Calculated properties

Within the RPA on formation and cohesion (on PBEsol's orbitals), Ir3LaB2 (P6/mmm) is found to have a RPA formation energy of -0.63 eV atom⁻¹.

Within DFT (r2SCAN), Cs3As (Fm-3m) is found to have a mean atomic volume of 43.3 Å^3/atom. In experiments on Cs3As (P63cm), the volume is 46.77 Å³/atom (293 K, diffraction).